Calculated properties

1. ThAl3 (P63/mmc): r2SCAN bulk elastic modulus 89 GPa
2. tetragonal intermetallic LiCaMg2 (P4/mmm, #123): PET-MAD-S 1.6 (machine-learned potential) bulk elastic modulus 24 GPa
3. trigonal titanium molybdenum nitride (TiMoN2) (P-3m1, #164): PET-OMAD-S (machine-learned potential) bulk elastic modulus 305 GPa
4. rhombohedral InSbSeTe2 (R3m, #160): PET-OMAD-S+D3(BJ) (machine-learned potential) bulk elastic modulus 47 GPa
5. hexagonal tantalum molybdenum nitride (TaMo3N4) (P-6m2, #187): PET-OMat-S (machine-learned potential) bulk elastic modulus 357 GPa
6. Pt4Si3Ge (Pm): MACE-MPA-0 (machine-learned potential) bulk elastic modulus 182 GPa
7. monoclinic ordered GeSn1.5Si0.5N4 (Pm, #6): PBE bulk elastic modulus 142 GPa
8. Cd3ZnSe3S (Pm): PBE bulk elastic modulus 49 GPa
9. SnSi3O8 (C2): r2SCAN bulk elastic modulus 13 GPa
10. monoclinic ReMoSbS2 (Pm, #6): MACE-MPA-0 (machine-learned potential) bulk elastic modulus 81 GPa
11. Pb6SSe5 (C2/m): PET-OMat-S (machine-learned potential) bulk elastic modulus 45 GPa
12. rhombohedral ordered InAl0.5Ga0.5O3 (R3, #146): MACE-MPA-0 (machine-learned potential) bulk elastic modulus 180 GPa
13. tetragonal ordered Ga0.2Al0.8P (I-4, #82): GFN1-xTB (tight binding) bulk elastic modulus 64 GPa
14. hexagonal ordered Hf0.5Zr0.5N (P-6m2, #187): PBEsol bulk elastic modulus 275 GPa
15. diamond-cubic germanium (Fd-3m, #227): PBE bulk elastic modulus 59 GPa [experiment: bulk modulus 77 GPa (diamond cubic)]
16. monoclinic ordered Sn0.375Si0.375Ge0.25 (Cm, #8): PET-MAD-S 1.6 (machine-learned potential) bulk elastic modulus 57 GPa
17. Ga2Al3P2As3 (Cm): PET-OMat-S (machine-learned potential) bulk elastic modulus 69 GPa
18. hexagonal lanthanum scandium germanide (La3ScGe3) (P-6m2, #187): r2SCAN bulk elastic modulus 59 GPa
19. MnRhP4 (P2/m): MACE-MPA-0 (machine-learned potential) bulk elastic modulus 173 GPa
20. tetragonal zirconium vanadium sulfide (ZrVS8) (P422, #89): SevenNet-l3i5 (machine-learned potential) bulk elastic modulus 52 GPa
21. tetragonal intermetallic Mo3MnAl2 (P4mm, #99): MACE-MPA-0 (machine-learned potential) bulk elastic modulus 180 GPa
22. orthorhombic In3PAs2 (Imm2, #44): GFN1-xTB (tight binding) bulk elastic modulus 58 GPa
23. tetragonal ordered Si0.5Sn0.25Ge0.25 (P-4m2, #115): PET-OMAD-S (machine-learned potential) bulk elastic modulus 66 GPa
24. monoclinic ordered BiSbS1.5Te0.5Se (Pm, #6): SevenNet-0+D3(BJ) (machine-learned potential) bulk elastic modulus 36 GPa
25. 3C-silicon carbide (F-43m, #216): MACE-MPA-0 (machine-learned potential) bulk elastic modulus 217 GPa [experiment: bulk modulus 221 GPa (zinc-blende (B3, 3C), powder, 300 K, in situ synchrotron XRD)]
26. CdHgZn2Se2S2 (Pm): MACE-MPA-0+D3(BJ) (machine-learned potential) bulk elastic modulus 59 GPa
27. orthorhombic ordered HgSe0.4Te0.6 (Imm2, #44): Stillinger-Weber (force field) bulk elastic modulus 46 GPa
28. orthorhombic intermetallic MoW5CoIr (Pmm2, #25): PET-OMat-S (machine-learned potential) bulk elastic modulus 276 GPa
29. cubic ordered Ta0.75Nb0.25 (Fm-3m, #225): PBE bulk elastic modulus 192 GPa
30. monoclinic ordered Sb2Se1.5Te1.5 (Pm, #6): MACE-MPA-0+D3(BJ) (machine-learned potential) bulk elastic modulus 35 GPa
31. Mg3CdZn2O6 (P3m1): MACE-MPA-0 (machine-learned potential) bulk elastic modulus 154 GPa
32. orthorhombic intermetallic Nb4W2Ta3Mo (Amm2, #38): PET-OMat-S (machine-learned potential) bulk elastic modulus 201 GPa